DFT results

Calculations on HgZn4S5 in R3m with PBEsol yield an a of 3.846 angstrom and a unit-cell parameter c of 47.70 angstrom.
Calculations on the O_N defect (next to 2 Al, 1 In and 3 Sc) in Sc4AlInN6 in C2/m (8.33% O doping) with PBE yield an a of 16.35 angstrom, a unit cell dimension b of 3.182 angstrom, a unit-cell parameter c of 5.506 angstrom, an average distance from the impurity site to the 6 nearest atoms of 2.295 angstrom and a per-atom volume change ΔV/V0 of 0.036 %.
Calculations on the P_S defect in Na4CaCS in P-6m2 (site fraction 1/4) with PBEsol yield an a of 4.478 angstrom, a unit-cell parameter c of 8.733 angstrom, an average distance from the impurity site to the 8 nearest atoms of 2.854 angstrom and a per-atom volume change ΔV/V0 of 0.754 %.
With PBEsol, we obtain for Al2Cu in P-3m1 (biaxially strained by +2% in the (0001) plane ({111} in cubic notation)) an a of 2.889 angstrom and a unit-cell parameter c of 6.089 angstrom.
With PBEsol, we obtain for the Au_Cd defect (next to 3 Se and 1 Te) in ordered CdSe0.5Te0.5 in R3m (site fraction 1/14) an a of 4.408 angstrom, a unit-cell parameter c of 21.75 angstrom and a per-atom volume change ΔV/V0 of -1.139 %.
With r2SCAN, we obtain for Al3InN4 in Cm an a of 11.77 angstrom, a unit cell dimension b of 3.202 angstrom, a unit-cell parameter c of 5.574 angstrom, a mass per unit volume of 4.501 g/cm³, an average nearest-neighbor distance of 1.917 angstrom and an angle between the a and c axes of the conventional cell of 117.8 °.
Calculations on the In_Ga defect (site 1 of 2) in defect chalcopyrite ZnGa2Te4 (site fraction 1/10) with PBE yield an a of 6.088 angstrom, a unit-cell parameter c of 12.05 angstrom, an average distance from the impurity site to the 4 nearest atoms of 2.822 angstrom and a per-atom volume change ΔV/V0 of 1.211 %.
With PBE, we obtain for GaAl2N3 in Cm an a of 16.40 angstrom, a unit cell dimension b of 3.157 angstrom and a unit-cell parameter c of 5.103 angstrom.
Calculations on the F_N defect (next to 4 Ta and 2 W) in TaWN2 in Pmm2 (25% F doping) with PBEsol yield an a of 2.937 angstrom, a unit cell dimension b of 2.848 angstrom, a unit-cell parameter c of 5.240 angstrom, an average distance from the impurity site to the 6 nearest atoms of 2.362 angstrom and a per-atom volume change ΔV/V0 of 6.066 %.
With r²SCAN+D3(BJ), we obtain for Pb substituting for Bi in demicheleite-(Br) (BiSBr) in Pnma (1 in 8) an a of 8.296 angstrom, a unit cell dimension b of 4.074 angstrom, a unit-cell parameter c of 9.712 angstrom, an average distance from the impurity site to the 5 nearest atoms of 2.887 angstrom and a per-atom volume change ΔV/V0 of -0.382 %.
Calculations on FeNbSe4 in P-6m2 with rev-vdW-DF2 yield an a of 3.389 angstrom and a unit-cell parameter c of 12.23 angstrom.
Calculations on ZrTiS4 in Pmmn with PBE yield an a of 3.566 angstrom and a unit cell dimension b of 4.956 angstrom.
Calculations on Mg2ZnO3 in P-3m1 with PBEsol yield an a of 2.997 angstrom, a unit-cell parameter c of 7.308 angstrom, a mass per unit volume of 4.732 g/cm³, an average nearest-neighbor distance of 2.107 angstrom and an average distance from Mg to its 6 nearest neighbors of 2.106 angstrom.
Calculations on WReS3Se in P3m1 with PBE+D3(BJ) yield an a of 3.137 angstrom and a unit-cell parameter c of 12.44 angstrom.
With r2SCAN, we obtain for the Cu_Cd defect (site 4 of 5) in MgCd5Te6 in P3m1 (site fraction 1/15) an a of 4.588 angstrom, a unit-cell parameter c of 22.62 angstrom, an average distance from the impurity site to the 4 nearest atoms of 2.603 angstrom and a per-atom volume change ΔV/V0 of -1.921 %.
With PBEsol, we obtain for beta-NaFeO2-type MgSiN2 an a of 5.276 angstrom, a unit cell dimension b of 6.472 angstrom and a unit-cell parameter c of 4.994 angstrom. Experimentally, it has a = 5.282, b = 6.459, c = 4.986 Å (293 K, powder XRD, on the paper's own axes).
With PBE, we obtain for the B_Si defect in BC8 Si (site fraction 1/32) an a of 6.589 angstrom, an average distance from the impurity site to the 4 nearest atoms of 2.067 angstrom and a per-atom volume change ΔV/V0 of -2.983 %.
With r2SCAN, we obtain for the Cl_C defect (site 3 of 3) in Hf6C5 in C2/m (20% Cl doping) an a of 5.865 angstrom, a unit cell dimension b of 10.01 angstrom, a unit-cell parameter c of 5.774 angstrom, an average distance from the impurity site to the 6 nearest atoms of 2.543 angstrom and a per-atom volume change ΔV/V0 of 6.050 %.
With PBEsol, we obtain for Al substituting for Si (site 2 of 3) in CSi7 in R3 (1 in 28) an a of 8.785 angstrom, a unit-cell parameter c of 5.629 angstrom, a mean shortest interatomic distance from the doping site of 2.029 angstrom and a per-atom volume change ΔV/V0 of 0.760 %.
With PBE, we obtain for the F_O defect (site 5 of 5) in Y2GeSiO7 in Cm (site fraction 1/21) an a of 7.018 angstrom, a unit cell dimension b of 9.157 angstrom, a unit-cell parameter c of 4.909 angstrom, a mean shortest interatomic distance from the doping site of 1.710 angstrom and a per-atom volume change ΔV/V0 of 0.139 %.
Calculations on 1T-TiS2 (biaxially strained by +1.5% in the (0001) plane) with PBE+D3(BJ) yield an a of 3.407 angstrom and a unit-cell parameter c of 5.479 angstrom. Experimentally, unstrained TiS2 (1T, P-3m1) has a = 3.4, c = 5.7 Å.
With r2SCAN, we obtain for ordered Ga0.5Al0.5N in P3m1 an a of 3.143 angstrom, a unit-cell parameter c of 5.093 angstrom, a mass per unit volume of 4.752 g/cm³, an average nearest-neighbor distance of 1.906 angstrom and an average distance from Ga to its 4 nearest neighbors of 1.940 angstrom.
With PBEsol, we obtain for SnGe2Te3 in Cm an a of 14.13 angstrom, a unit cell dimension b of 4.247 angstrom, a unit-cell parameter c of 6.082 angstrom, a mass per unit volume of 6.468 g/cm³, an average nearest-neighbor distance of 2.871 angstrom and an angle between the a and c axes of the conventional cell of 114.6 °.
Calculations on the P_Se defect in BiSbSeTe2 in P-1 (site fraction 1/6) with PBE yield an a of 4.288 angstrom, a unit cell dimension b of 7.477 angstrom, a unit-cell parameter c of 10.67 angstrom, an average distance from the impurity site to the 3 nearest atoms of 2.698 angstrom and a per-atom volume change ΔV/V0 of -3.546 %.
With PBEsol, we obtain for BaSrHgAs2 in P3m1 an a of 4.607 angstrom, a unit-cell parameter c of 8.152 angstrom, a mass per unit volume of 6.375 g/cm³, an average nearest-neighbor distance of 2.987 angstrom and a shortest interatomic distance d_min of 2.744 angstrom.
With PBE, we obtain for Pb substituting for Al in V3Al in Pm-3n (1 in 8) an a of 4.846 angstrom, an average distance from the impurity site to the 12 nearest atoms of 2.827 angstrom and a per-atom volume change ΔV/V0 of 1.851 %.
With PBE+D3(BJ), we obtain for HfSnS2Se2 in P3m1 an a of 3.707 angstrom and a unit-cell parameter c of 11.85 angstrom.
Calculations on a (111) film of NiAg3 (about 9 Å thick) with PBEsol yield an a of 5.541 angstrom, an average nearest-neighbor distance of 2.699 angstrom and a vertical height h between the lowest and highest atoms of 6.839 angstrom.
With r2SCAN, we obtain for Ti substituting for Lu (site 1 of 2) in LuGaO3 in P63cm (1 in 6) an a of 5.874 angstrom, a unit-cell parameter c of 11.61 angstrom, an average distance from the impurity site to the 7 nearest atoms of 2.169 angstrom and a per-atom volume change ΔV/V0 of -2.069 %.
With PBEsol, we obtain for the Zr_Ta defect in Li2TaNbO6 in R3 (site fraction 1/4) an a of 5.153 angstrom, a unit-cell parameter c of 13.88 angstrom, an average distance from the impurity site to the 6 nearest atoms of 2.081 angstrom and a per-atom volume change ΔV/V0 of 1.205 %.
With PBEsol, we obtain for the C_N defect (next to 4 Nb and 2 Ta) in ordered Ta0.5Nb0.5N in Pmm2 (12.5% C doping) an a of 2.859 angstrom, a unit cell dimension b of 2.941 angstrom, a unit-cell parameter c of 5.097 angstrom, an average distance from the impurity site to the 6 nearest atoms of 2.214 angstrom and a per-atom volume change ΔV/V0 of 0.574 %.
With PBE, we obtain for ordered Ge0.75Si0.25 in P3m1 an a of 4.005 angstrom and a unit-cell parameter c of 19.83 angstrom.